GGA-PBEsol predicts that NbCu$_{2}$ in P6$_{4}$22, hexagonal (remark: doubtful: it includes the strain energy of another functional's geometry) has an energy of formation of 0.25 eV/atom.

GGA-PBE predicts that In$_{3}$Na$_{5}$O$_{4}$ in C2/m, monoclinic has a mean distance from the Na site to its 2 nearest neighbours of 2.290 Å.

In the lab, Ni (fcc, Fm-3m) shows an ordered moment of 0.6 μB (for Ni, 0 K, neutron diffraction). GGA-PBEsol gives Ni in Fm-3m (spins ferromagnetic) a density of states within about 0.4 eV of the Fermi level of 1.534 states/eV per atom, a spin polarisation near the Fermi level of -64.44 % and a largest spin moment on one atom of 0.616 μB.

GGA-PBEsol predicts that In$_{2}$GeSiO$_{7}$ in Cm, monoclinic (+1.6% (100) biaxial strain) has an energy relative to the unstrained cell of 3.259 meV/atom and a mean in-plane stress, positive in tension of 2.781 GPa.

r²SCAN gives In3Al3N4P2 in P3m1 a volume of 16.0 Å³/atom.

LDA gives Co$_{2}$SnSi in Imm2, orthorhombic (-3% (100) biaxial strain, out-of-plane dimension fixed) a density of states within about 0.4 eV of the Fermi level of 0.595 states/eV per atom.

MACE-MPA-0 (machine-learned potential) predicts that VO in Pm$\bar{3}$m, cubic has a bulk modulus of 139 GPa.

mBJ predicts that Li3PO4 in Pnma has a mean electron mass of 0.69 m_e.

As measured, SiO2 (alpha, P3121) has a formation enthalpy of -910.94 kJ/mol (298 K). GGA-PBE gives SiO2 in P1 an energy of formation of -2.67 eV/atom.

CHGNet 0.3.0 (machine-learned potential) gives In3Ga3AlSb7 in R3m (-1% uniaxial strain along [0001]) a volume of 32.6 Å³/atom.

PET-MAD-S 1.6 (machine-learned potential) gives AuHgH$_{3}$ in Pm$\bar{3}$m, cubic a lowest optical phonon at the zone centre (negative if imaginary) of -243.8 cm⁻¹.

PET-OMat-S (machine-learned potential) predicts that La2TiFeO6 in P4/mmm (remark: without LO-TO splitting) has a top optical phonon of 665 cm-1.

PET-OMAD-S (machine-learned potential) predicts that H$_{4}$AsF in P6$_{3}$mc, hexagonal has a volume of 25.5 Å³/atom.

GGA-PBE gives SnCuPF in P4/mmm, tetragonal a bulk modulus of 66 GPa.

GGA-PBEsol predicts that BaSrRu$_{2}$O$_{6}$ in Amm2, orthorhombic (+2.4% (001) biaxial strain) has a calculated band gap of 0.00 eV.

In experiments on unstrained AgFeO2 (3-layer polytype, R-3m), the optical gap is 1.82 eV (powder, diffuse reflectance). r²SCAN+rVV10 predicts that AgFeO$_{2}$ in Cmcm, orthorhombic (under uniaxial strain of +3% in the [100] direction) has a calculated band gap of 0.95 eV.

PET-OMAD-S (machine-learned potential) predicts that K2NiF4-type Sr$_{2}$SnO$_{4}$ in I4/mmm, tetragonal (+2% (100) biaxial strain) has a volume of 15.2 Å³/atom.

PBE0@PBE gives In$_{3}$GaSe$_{4}$ in P3m1, trigonal a calculated band gap of 1.63 eV.

LDA gives HfV$_{3}$O$_{8}$ in P$\bar{4}$m2, tetragonal a net moment of 0.24 μB/atom.

GGA-PBEsol predicts that ScIn2AlO6 in R3 (-1.2% biaxial strain in the (0001) plane) has a calculated smallest direct gap of 3.061 eV.

GGA-PBEsol predicts that Zn2SSe in P3m1 (+1.6% biaxial strain in the (0001) plane) has a calculated smallest direct gap of 1.425 eV.

optB86b-vdW gives Ba$_{3}$ZrTi$_{2}$O$_{9}$ in Amm2, orthorhombic a calculated smallest direct gap of 2.300 eV.

GGA-PBEsol gives Sc$_{2}$TaNbO$_{8}$ in I$\bar{4}$, tetragonal (-2% (001) biaxial strain) a calculated smallest direct gap of 3.846 eV.

r²SCAN predicts that HgBe$_{3}$S$_{2}$Se$_{2}$ in Pmm2, orthorhombic (-1% (010) biaxial strain) has an energy relative to the unstrained cell of 1.991 meV/atom and a mean in-plane stress, positive in tension of -1.688 GPa.

GFN1-xTB (tight binding) gives Al$_{4}$PAs$_{2}$Sb in Pmm2, orthorhombic (+1% (001) biaxial strain) a volume of 22.4 Å³/atom.

GGA-PBE gives WTiO4 in Cmmm (+3% uniaxial strain along [010]) a longest distance from O to its first shell of neighbours of 2.093 Å and a mean transverse strain of -0.455 %.

MACE-MPA-0 (machine-learned potential) predicts that B$_{3}$As$_{2}$Sb in P3m1, trigonal (-2.4% strain along the [0001] axis, no transverse cell relaxation) has an energy relative to the unstrained cell of 8.074 meV/atom and a uniaxial stress, positive in tension of -7.186 GPa.

r²SCAN gives TiTaRu2 in Fm-3m (at 12 GPa) a volume of 14.5 Å³/atom.

PET-OMat-S (machine-learned potential) gives Au2NiIn in Pmmm (remark: without LO-TO splitting) a top optical phonon of 163 cm-1.

Experiment gives unstrained HfSiO4 (I41/amd) a volume of 10.73 Å³/atom (diffraction). GGA-PBEsol gives HfSiO$_{4}$ in Fmmm, orthorhombic (+1.2% (100) biaxial strain) a volume of 23.7 Å³/atom.

GGA-PBE gives GaAlNAs in Pm, monoclinic a density of states within about 0.4 eV of the Fermi level of 0.053 states/eV per atom.

GGA-PBE gives TiSiC$_{2}$ in Cm, monoclinic (pressure: 2 GPa) (remark: doubtful) a mean electron mass of 1.63 m_e.